DFT results

compound	symmetry	system	experiment	theory	average volume per atom [Å^3/atom]
Ga3B3As4Sb2	P3m1	-	-	r2SCAN meta-GGA	19.9
Hf2CoCu3Al2	P3m1	+1.6% uniaxial strain along [11-20]	-	GAM	15.3
AgMn2Hf3	P4/mmm, #123	at p = 10 GPa	-	DFT (PBEsol)	15.5
LuCaNaH6	P-6, #174	biaxially strained by -0.8% in the (11-20) plane	-	PET-OMat-S+D3(BJ) (machine-learned potential)	10.3
Sn2NbSe4Te2	P3m1, #156	-	-	rev-vdW-DF2	26.1
GaMnCo2	P4/mmm, #123	P4/mmm ordering, 33% unlike pairs	-	DFT (PBEsol)	11.3
corundum-type Mg4Ta2O9	P-3c1	at 12 GPa	Mg4Ta2O9 (P-3c1) at ambient pressure: volume 10.82 Å³/atom (diffraction)	MACE-MPA-0 (machine-learned potential)	10.4
SbAs5S3Se6	Cm, #8	[100] axis strained uniaxially by -1.5%	-	PET-OMAD-S+D3(BJ) (machine-learned potential)	20.8